Computed values

Calculations on a (110)-oriented Pd3Te2 surface [Cmcm, orthorhombic] (11.1 Å thick) with HSE yield a calculated energy band gap of 0.00 eV.

With HSE, we obtain for AuCoNa2O4 [Amm2, orthorhombic] (remark: not the ground state) a calculated energy band gap of 3.11 eV.

With HISS, we obtain for O3ScSm [Pnma, orthorhombic] a calculated energy band gap of 5.53 eV. In experiments on O3ScSm (Pnma), the optical gap is 5.55 eV (from extrapolating the direct absorption edge, at an unstated temperature, by spectroscopic ellipsometry, on a film).

Calculations on an ultrathin sheet of As2F12Zn [P-1, triclinic] (2 ML) with rVV10 yield a calculated energy band gap of 3.83 eV.

With HSE, we obtain for a slab model of the (110) surface of NbTi (thickness ≈ 10 Å, Ta substituted for the outermost Nb) a calculated energy band gap of 0.00 eV.

With HSE, we obtain for MnPt7Si2 [I4/mmm] (remark: not the ground state) a calculated energy band gap of 0.00 eV.

Calculations on Ag2InZr [Fm-3m, cubic] with DFT-LDA yield a calculated energy band gap of 0.00 eV.

With HSE12, we obtain for Ag2GeHgSTe3 [Cm, monoclinic] a calculated energy band gap of 1.01 eV.

Calculations on the (001) surface of Cs4RuO4 [I4/m] (11.8 Å film) with HSE (remark: not the ground state) yield a calculated energy band gap of 1.93 eV.

Calculations on CuIrTi4 [P4/mmm, tetragonal] with r²SCAN+SOC yield a calculated energy band gap of 0.00 eV.

With DFT-LDA, we obtain for the (010) surface of Ga2SSeTe [Cc] (13.7 Å film) a calculated energy band gap of 0.78 eV.

Calculations on the (010) surface of InGaB2As4 [P1] (9.2 Å film) with HISS yield a calculated energy band gap of 1.37 eV.